compound  space group  case  experiment  method  computed band gap E_g [eV]
NbVSr₂O₆  P4/mmm, no. 123  biaxially strained by -0.75% in the (001) plane  -  GGA-PBE  0.00
Al3B5N8  Pm  -  -  HSE06  3.74
TiWS₂Se₂  P3m1, no. 156  P = 1.5 GPa  -  vdW-DF-cx  0.00
TaRu2  Fd-3m  on the lattice of TaFe2  -  GGA-PBEsol  0.00
TaBiBa₂O₆  Fm3̄m, no. 225  -  TaBiBa2O6 (R-3): band gap 3.2 eV (film, 40 nm, optical absorption)  LDA  2.42
B₂AlP₂As  P3m1, no. 156  -  -  MS2  0.94
SnInNaO₄  Pmc2₁, no. 26  -  -  HSEsol  3.17
shandite Pb₂Ni₃S₂  -  -  -  SCAN  0.00
ReMoW₂S₈  Pmm2, no. 25  biaxially strained by +1.5% in the (010) plane  -  r²SCAN  0.00
LaYAl2O6  R32  -  -  r²SCAN  5.17
Cu₂Ag₂TeO₆  C2/m, no. 12  cell parameters taken from Na₂Cu₂TeO₆  -  PBE0  2.59
MoOSe  P213  -  -  HSE06  0.00